Computed values

[r2SCAN meta-GGA] Sr2CuGe2O7(100) surface in P-421m, No. 113, 4.1-Å-thick slab: largest local magnetic moment (spin contribution) = 0.615 μB
[r2SCAN meta-GGA] NiTa2O6 in P42/mnm: largest local magnetic moment (spin contribution) = 1.690 μB; vs experiment: ordered moment 1.93 μB (tri-rutile, for Ni, 2 K, neutron powder diffraction)
[r2SCAN meta-GGA] Zn17BS18 in R3m, No. 160 (remark: doubtful: the moment doesn't fit the electron count, so bands are partly filled on this k-mesh): largest local magnetic moment (spin contribution) = 0.104 μB
[HLE16] Cs2CrF6 in Fm-3m, (110) surface, 12.6 Å film: largest local magnetic moment (spin contribution) = 2.392 μB
[r2SCAN meta-GGA] BaCu3O4 in Cmmm, No. 65: largest local magnetic moment (spin contribution) = 0.567 μB
[HSE12] Co3NiO8 in R-3m, No. 166 (remark: doubtful: the run may have ended in a false, metastable or unconverged electronic or spin state): largest local magnetic moment (spin contribution) = 0.728 μB
[TASK] Zr2FePtSb2 in I-42d, No. 122, neutral Fe_{i}, 24 atoms/cell (remark: doubtful: the run may have ended in a false, metastable or unconverged electronic or spin state): largest local magnetic moment (spin contribution) = 2.309 μB
[r²SCAN+SOC] Li2UTe3(010) surface in C2/m, No. 12, 6.4-Å-thick slab (remark: doubtful: the cells may be in different spin or electronic states, so their differences needn't come from the stated change): largest local magnetic moment (spin contribution) = 2.287 μB, largest orbital moment magnitude on any atom = 1.034 μB
[HSE06 hybrid DFT] SrCrMn2F8 in Cmmm, No. 65 (remark: not the ground state): largest local magnetic moment (spin contribution) = 4.455 μB
[r²SCAN+D3(BJ)] WVS3Se in P3m1, neutral V vacancy (next to 3 S and 3 Se), 36-atom cell: largest local magnetic moment (spin contribution) = 0.939 μB
[DFT-LDA] K3FeO2 in P41212, No. 92: largest local magnetic moment (spin contribution) = 2.870 μB
[rVV10] CoC4N2H8O4 in C2/m, No. 12, two-dimensional (2D) nanosheet, 1 ML: largest local magnetic moment (spin contribution) = 2.563 μB